First-principles data

HfSnO4 (P-4m2); MACE-MPA-0 (machine-learned potential); volume 12 Å³ per atom
MgZn2S2Se (P3m1); r2SCAN+D3(BJ)-ATM; volume 21 Å³ per atom
Gd5Ga2As (Amm2); PBE+U; volume 27 Å³ per atom
Ti4CrFe2Pt (R3m); SevenNet-0 (machine-learned potential); volume 14 Å³ per atom
AlGa2InP4 (Cm, monoclinic); PBEsol; volume 21 Å³ per atom
SiO2 (P6222); Vashishta (force field); volume 13 Å³ per atom [expt.: volume 13.23 Å³/atom (diffraction)]
AuPd (R-3m, rhombohedral), +1.2% biaxial strain in the (10-10) plane; PBE; volume 17 Å³ per atom
ordered InAs0.25P0.75 (P-43m, cubic); PBE; volume 27 Å³ per atom
zinc-blende MgSe (F-43m); PBE+D3(BJ); volume 26 Å³ per atom
Hf2Nb3N5 (R-3m), at 5 GPa; PET-MAD-S 1.6 (machine-learned potential); volume 11 Å³ per atom
L12 CuAu3; r2SCAN; volume 16 Å³ per atom [expt.: volume 15.76 Å³/atom (diffraction)]
Nb5Hf3C2N6 (Amm2, orthorhombic), +1% biaxial strain in the (001) plane; r2SCAN; volume 11 Å³ per atom